[DFT-HSE06] ordered Mg0.25Zn0.75S0.5Se0.5 in #42: theoretical density = 4.137 g/cm³, mean distance to the closest neighbouring atom = 2.402 Å, cell length a = 7.934 Å, length of lattice vector b = 7.973 Å, lattice parameter c = 11.23 Å, average nearest-neighbor distance at the 4-coordinate Zn site = 2.415 Å
[AM05] SrPdIn in #189 (remark: doubtful): density of electronic states g(E) within roughly 0.2 eV on either side of the Fermi level = 0.534 states/eV per atom
[DFT-PBEsol] NaSrHgBi in #216, biaxially strained by -4.5% in the (001) plane, cell otherwise fixed (remark: doubtful: the gap is so narrow that the bands may be inverted): electron effective mass m* = 0.27 m_0
[DFT-PBEsol] Fe2P-type palladium silicide, -3% isotropic strain within the (11-20) plane: average volume per atom = 13.7 Å3/atom [observed: unstrained Pd2Si (P-62m): volume = 13.94 Å³/atom (diffraction)]
[DFT-r2SCAN] HfAuGa in #189, in the HfRhGa lattice: density of electronic states g(E) within roughly 0.2 eV on either side of the Fermi level = 0.483 states/eV per atom, arithmetic mean of the Voigt and Reuss shear moduli = 53.86 GPa, isotropic Young's modulus in the Voigt–Reuss–Hill (VRH) scheme = 148.8 GPa, elastic stiffness c11 = 295.7 GPa, elastic stiffness c12 = 181.6 GPa, elastic stiffness c13 = 191.9 GPa
[DFT-r2SCAN] Y2Fe2O5 in #84: magnetic moment per atom = 0.89 Bohr magnetons per atom
[PET-OMAD-S (machine-learned potential)] Pt2Zn4AlSi in #187 (remark: without LO-TO splitting): highest Γ-point phonon frequency = 382 cm^-1
[SCAN+rVV10] ordered Cd0.6Hg0.4Se0.2Te0.8 in #160: theoretical VBM–CBM gap = 0.00 eV
[PET-OMat-S (machine-learned potential)] MgYPd in #62 (remark: without LO-TO splitting): highest Γ-point phonon frequency = 258 cm^-1
[DFT-r2SCAN] LaLu2TaO7 in #63: ΔHf = -3.74 eV/atom
[DFT-PBEsol] SbTe2 in #12: ΔHf = -0.06 eV/atom
[HSE06@PBE] Ba2BiTaO6 in #148: theoretical Eg (direct) = 3.692 eV [observed: Ba2BiTaO6 (R-3): band gap = 3.2 eV (film, 40 nm, optical absorption)]